Crystal  Symmetry  System  Method  Remark  Result  lab value
alpha-titanium  -  -  DFT (r2SCAN)  -  bulk modulus B0 117 GPa  bulk modulus 105.1 GPa (α (hcp))
D023 Pd3Mn  I4/mmm  (112) face  DFT (r2SCAN)  -  WF 4.60 eV  -
Ga7CuAs6Te2  P-4m2  -  hybrid DFT (HSE06)  -  calculated band gap Eg 0.85 eV  -
GaNd  Cmcm  -  DFT-PBEsol  4f moments left out  magnetic moment 0.00 μB/atom  -
Zn3Mo  Pm-3m  (111) face  DFT (r2SCAN)  -  Ead (intact H2O, r2SCAN) -0.74 eV  -
Pb2TeO5  C2/c  -  DFT (r2SCAN)  -  mean atomic volume 14.8 Å³/atom  volume 14.66 Å³/atom (diffraction)
K3SnO3NH2  P-1  -  hybrid DFT (HSE06)  -  calculated smallest direct gap 4.22 eV  -
dehydroxylated pyrophyllite (Al2Si4O11)  P-1  S interstitial (S_i)  r2SCAN+rVV10, against HSE06's band edges  -  donor depth below Ec 4.59 eV; defect acceptor level above the valence band edge 3.23 eV; depth of the deepest CTL from the closest band edge 2.88 eV  -